DFT results

Formula	Space group	Case	Method	Remark	Result	experimental value
PbSnLi<sub>8</sub>O<sub>8</sub>	Amm2	-	GLLB-SC	-	directionally averaged hole effective mass (harmonic mean) 2.061 m₀	-
SrLi<sub>2</sub>O<sub>2</sub>	P-3m1	-	MACE-MPA-0 (machine-learned potential)	-	bulk modulus B<sub>0</sub> 73 GPa	-
Co6SiGe3	Cm	-3.6% uniaxial strain along [001]	r²SCAN	doubtful: the average over energy may be far from the value at the Fermi level itself, and can even change the other way	DOS within ~0.2 eV of E<sub>F</sub> 0.382 states/eV per atom	-
SnPbSeTe	P6<sub>3</sub>mc	-	HLE17	-	directionally averaged hole effective mass (harmonic mean) 0.475 m₀	-
Zr3Au3Zn3Al2Ga	P-1	on the lattice of Ti3Au3Zn3Al2Ga	PBEsol	-	calculated band-gap energy 0.0 eV	-
C<sub>10</sub>H<sub>8</sub>N<sub>2</sub>	P2<sub>1</sub>/c	at 3 GPa	r²SCAN+D3(BJ)	-	average volume per atom 9 Å3/atom	C10H8N2 (P21/c) at ambient pressure: volume = 10.67 Å³/atom (100 K, diffraction)
Bi<sub>3</sub>SbV<sub>4</sub>O<sub>16</sub>	P2	ε<sub>biax</sub> = -0.8% in the (100) plane	PBEsol	doubtful	directionally averaged hole effective mass (harmonic mean) 1.567 m₀	-
V3Ru2	P4/mmm	+2% biaxial strain in the (110) plane	SevenNet-0 (machine-learned potential)	-	strain energy 9.121 meV atom⁻¹; ⟨σ<sub>∥</sub>⟩ (tension positive) 5.059 GPa	-
Cd<sub>3</sub>BeS<sub>4</sub>	I-42m	-	r²SCAN-L	-	average volume per atom 22 Å3/atom	-
Zn<sub>2</sub>BeMnS<sub>4</sub>	I-42m	-	PBEsol	-	strong-absorption edge at α = 10 × 10⁴ cm⁻¹ 3.152 eV; reflectance R at λ = 589 nm 22.67 %; refractive index at 589 nm 2.818; absorption index k at 589 nm 0.030; refractive index at 193 nm 2.544; absorption index k at 193 nm 1.761	-
NbLi<sub>3</sub>S<sub>2</sub>Se<sub>2</sub>	Cmm2	-	r²SCAN	-	effective mass of electrons 1.77 m₀	-
AgLuOSe	P4/nmm	-	LDA	-	effective mass of electrons 0.15 m₀	-
Cr<sub>2</sub>LuYO<sub>8</sub>	I-4m2	AFM stacking of FM (001) layers	WC	doubtful: it includes the strain energy of another functional's geometry	total energy with respect to the ferromagnetically initialized calculation 36.69 meV per Cr atom	-
C<sub>12</sub>H<sub>16</sub>CdN<sub>2</sub>S<sub>8</sub>	C2/m	-	DSH	-	calculated direct band gap 3.630 eV	-
SnCoAu<sub>2</sub>	F-43m	-	r²SCAN	-	DOS within ~0.2 eV of E<sub>F</sub> 0.293 states/eV per atom; average v<sub>F</sub> 8.299 10⁵ m/s; spin polarization near the Fermi level -21.83 %; largest local spin magnetic moment μ<sub>spin</sub> 1.972 μB	-
TaAuBr<sub>6</sub>	R-3	-	PBEsol	-	directionally averaged hole effective mass (harmonic mean) 0.527 m₀	-
Cd<sub>2</sub>Pb<sub>3</sub>S<sub>5</sub>	C2/m	-	LDA	-	calculated direct band gap 1.137 eV	-
NbYbO<sub>4</sub>	I4<sub>1</sub>/amd	-	HLE17	4f levels left out	directionally averaged hole effective mass (harmonic mean) 1.731 m₀	-
Hg5SSeTe3	R3m	(0001)-plane biaxial strain: +1.6%	r²SCAN	-	out-of-plane strain ε<sub>⊥</sub> for the (0001) orientation -1.311 %	-
Ga<sub>2</sub>CoHf<sub>6</sub>	P-62m	at 8 GPa	PET-OMat-S (machine-learned potential)	-	average volume per atom 18 Å3/atom	-
Bi<sub>2</sub>MgO<sub>4</sub>	C2/m	at 6 GPa	LDA	-	calculated band-gap energy 1.6 eV	-
MnRhCoGe	F-43m	-	r²SCAN	-	c<sub>12</sub> 161.9 GPa; c<sub>44</sub> 108.5 GPa; largest local spin magnetic moment μ<sub>spin</sub> 3.610 μB; ν (Hill average) 0.320; longitudinal sound speed in the polycrystalline material 5.688 km s⁻¹; S-wave velocity of the polycrystalline material 2.929 km s⁻¹	-
NbMnBa<sub>2</sub>O<sub>6</sub>	Fm-3m	AFM stacking of FM (001) layers	r²SCAN	-	average volume per atom 13 Å3/atom	-
VTaSi<sub>6</sub>C<sub>8</sub>	Pm	under uniaxial strain of +3% in the [100] direction, other dimensions fixed	PBEsol	-	calculated band-gap energy 0.0 eV	-